Within optB88-vdW, Sn3TeS3Se2 in #156 (remark: doubtful: it includes the strain energy of another functional's geometry) is found to have an E_f of -0.36 eV atom⁻¹.
CuMnYSb2 in #119 was studied in SevenNet-0 (machine-learned potential) (remark: not the ground state), where its volume per atom equals 21.4 Å³/atom.
NbRbO3 in #160 was studied in HSE, where its computed energy band gap equals 4.25 eV.
SnS3 in P21/m (at 1.5 GPa) was studied in HSE, where its computed direct band gap equals 0.615 eV and its 50th-percentile optical transition energy equals 2.427 eV.
Within GGA-PBEsol, UKCsBr6 in #216 (remark: doubtful) is found to have an electronic density of states near the Fermi level (within about 0.2 eV) of 1.110 states/eV per atom and a spin polarization ratio near the Fermi energy of 100 %.
PNS2Cl6 in Immm was studied in PET-OMAD-S+D3(BJ) (machine-learned potential), where its E_f equals -0.42 eV atom⁻¹.
Within DFT-LDA, Ni2NpSi2 in #139 (remark: not the ground state) is found to have a volume per atom of 14.0 Å³/atom.
BaPtTeS6 in P312 was studied in MACE-MPA-0 (machine-learned potential), where its stiffness matrix element C44 equals 10.17 GPa, its νH equals 0.394, its polycrystalline longitudinal sound velocity equals 3.376 km s⁻¹, its polycrystalline shear wave velocity equals 1.412 km s⁻¹ and its elastic Debye temperature θD equals 157.3 K.
Within r²SCAN, Al3GaSc3N7 in #160 is found to have an electron effective mass of 0.48 m_0.
Co2BaCl6 in #162 was studied in PBEsol+DMFT, where its largest local d moment surviving at long times in the paramagnet equals 2.877 μ_B and its instantaneous d-shell moment (maximum over sites) equals 2.899 μ_B.
Within r²SCAN, PdIrLaSb2 in #129 (-3% uniaxial strain along [001]) is found to have an a-axis length of 4.694 Å, a unit-cell parameter c of 10.12 Å, a mass density of 10.14 g/cm^3, a mean nearest-neighbour (NN) spacing of 2.783 Å, a shortest center-to-vertex distance in the Ir coordination polyhedron of 2.578 Å and a largest Ir–ligand distance in the first coordination shell of 2.615 Å.
Within BEEF-vdW, Fe7Mn in #139 (remark: doubtful: it includes the strain energy of another functional's geometry) is found to have an E_f of 0.06 eV atom⁻¹.
Within PBEsol+D3(BJ), Hg2Cs2S3 in #12 is found to have a computed direct band gap of 0.592 eV.
Ag3CuBa2O4 in #12 (+1.2% biaxial strain in the (001) plane) was studied in GGA-PBEsol, where its computed direct band gap equals 1.699 eV.
Within HSEsol, CoNi3Mn in #107 is found to have a computed energy band gap of 0.00 eV.
Ga2AlAs3 in I-4m2 (+1.2% biaxial strain in the (001) plane) was studied in HSE06@PBE, where its computed direct band gap equals 1.428 eV.
Within DFT-LDA, KLiIrCl6 in P312 is found to have an electronic density of states near the Fermi level (within about 0.2 eV) of 0.860 states/eV per atom, a spin polarization ratio near the Fermi energy of -45.01 % and a largest local spin magnetic moment μ_spin of 0.474 μ_B.
Pd2TiZrSi4 in #6 was studied in DFT-LDA, where its electronic density of states near the Fermi level (within about 0.2 eV) equals 0.428 states/eV per atom.
MgIn7La4Pt2Li2 in P1 was studied in r²SCAN, where its volume per atom equals 24.2 Å³/atom.
Within HSE, Al2SSeTe in #1 (P1 order with 62% unlike pairs) is found to have a computed energy band gap of 2.52 eV.
Within GGA-PBEsol, In3Zn2MgBa6 in #71 is found to have an electronic density of states near the Fermi level (within about 0.4 eV) of 0.750 states/eV per atom.
Pb7SnSe8 in Fm-3m was studied in GGA-PBEsol, where its volume per atom equals 28.1 Å³/atom.
ε-FeSi in #198 (at 12 GPa) was studied in GGA-PBEsol, where its volume per atom equals 10.2 Å³/atom.
Within HSEsol, AlIrLu in #189 (on the lattice of UIrAl) is found to have an electronic density of states near the Fermi level (within about 0.2 eV) of 0.569 states/eV per atom.
Within PET-OMat-S (machine-learned potential), MoTiGe2Si2 in #22 is found to have an E_f of -0.37 eV atom⁻¹.
VNa2KSe4 in #121 was studied in HSE, where its volume per atom equals 29.9 Å³/atom.
MnK2Se2 in #72 was studied in DFT-LDA (remark: not the ground state), where its largest local spin magnetic moment μ_spin equals 4.313 μ_B.
Within GGA-PBEsol, C4H7I2NS2 in #9 (+1.6% uniaxial strain along [010]) (remark: without LO-TO splitting) is found to have a highest-frequency Γ mode without LO–TO splitting of 3053 cm^-1.
Within HSE06+D3, Al2ZnSe4 in #166 (+2% biaxial strain in the (0001) plane) is found to have a computed direct band gap of 2.008 eV, an orientationally averaged effective hole mass (harmonic average) of 0.706 m_0, an E(ε) − E(0) of 7.202 meV/atom and an average of the two in-plane principal stresses (tension taken as positive) of 2.444 GPa. Experimentally, unstrained Al2ZnSe4 (I-4) has a band gap of 3.52 eV (13 K, optical energy gap).
Within MACE-MPA-0 (machine-learned potential), RhMoTi2 in #123 (P4/mmm order with 67% unlike pairs) is found to have a volume per atom of 15.2 Å³/atom.
Within r²SCAN, CrTa11 in #65 is found to have a mass density of 16.08 g/cm^3, a mean nearest-neighbour (NN) spacing of 2.788 Å, an a-axis length of 4.627 Å, a cell parameter along the b axis of 13.89 Å, a unit-cell parameter c of 6.563 Å and an average first-shell bond length around the Ta site of 2.970 Å.
Within SOGGA, Heusler AlRu2Ti in #225 is found to have a stiffness matrix element C44 of 107.5 GPa, a νH of 0.305, a polycrystalline longitudinal sound velocity of 6.631 km s⁻¹, a polycrystalline shear wave velocity of 3.511 km s⁻¹ and an elastic Debye temperature θD of 489.7 K.